Simulation summary

[DFT-PBE] CeNi2SiGe (space group I4mm, #107) (remark: doubtful): density of states within about 0.2 eV of the Fermi level = 1.365 states/eV per atom
[DFT-PBE] Hf3Ti2N5 (space group I4/mmm, #139): volume = 11.1 Å³/atom
[HSE03] wurtzite MgSe, +4.5% biaxial strain parallel to (11-20), zero out-of-plane strain: calculated band gap = 2.98 eV; vs measured: unstrained MgSe (zincblende, F-43m): band gap 4.0 eV
[DFT (LDA)] open-framework Si (Si24): bulk modulus = 84 GPa; vs measured: bulk modulus 91 GPa (powder, synchrotron X-ray diffraction in a diamond anvil cell)
[r2SCAN+rVV10] ScInAlN3 (space group Cm), Cm order with 29% unlike pairs (remark: doubtful: it includes the strain energy of another functional's geometry): energy relative to the Cc order = -1.570 meV/atom
[DFT-PBEsol] HfTa8AlC6 (space group P-6m2, #187): density of states within about 0.4 eV of the Fermi level = 0.404 states/eV per atom
[PET-MAD-S 1.6 (machine-learned potential)] MgCdGeSiO6 (space group R3, #146), biaxially strained by +1.5% in the (0001) plane: energy relative to the unstrained cell = 6.595 meV/atom, mean in-plane stress, positive in tension = 6.920 GPa
[DFT-PBEsol] ZrTi3Si8 (space group C222, #21): formation energy = -0.64 eV/atom
[PET-OMAD-S (machine-learned potential)] MgCdIn4Se8 (space group F-43m, #216): lowest optical phonon at the zone centre (negative if imaginary) = 36.81 cm⁻¹
[PW91] Pt3NiGeSi3 (space group Pm, #6): calculated band gap = 0.00 eV
[DFT-PBE] NiTi2S4 (space group C2/m): density = 4.163 g/cm³, mean distance to the nearest neighbour = 2.382 Å, lattice constant a = 12.74 Å, lattice constant b = 3.398 Å, lattice constant c = 5.869 Å, β of the conventional cell = 117.4 °
[revTPSS] FePt2Pd (space group P4/mmm, #123): calculated band gap = 0.00 eV
[SevenNet-l3i5 (machine-learned potential)] Ca3Mg2 (space group P4/mbm, #127) (remark: doubtful: it relaxed to a cell whose proportions differ from the given one's by over 8%): formation energy = -0.03 eV/atom
[MACE-MPA-0 (machine-learned potential)] Pd4Ag5Sn3 (space group P3m1, #156) (remark: without LO-TO splitting): highest zone-center phonon frequency = 153 cm-1
[rigid-ion Morse (force field)] Mg2ZnO3 (space group P-3m1, #164), biaxially strained by +2% in the (0001) plane: lowest optical phonon at the zone centre (negative if imaginary) = 146.8 cm⁻¹
[DFT-r2SCAN] YSc2InN4 (space group I-4m2, #119), biaxially strained by -0.75% in the (001) plane (remark: doubtful): mean electronic relative permittivity = 8.925, long-wavelength refractive index (mean over directions) = 2.988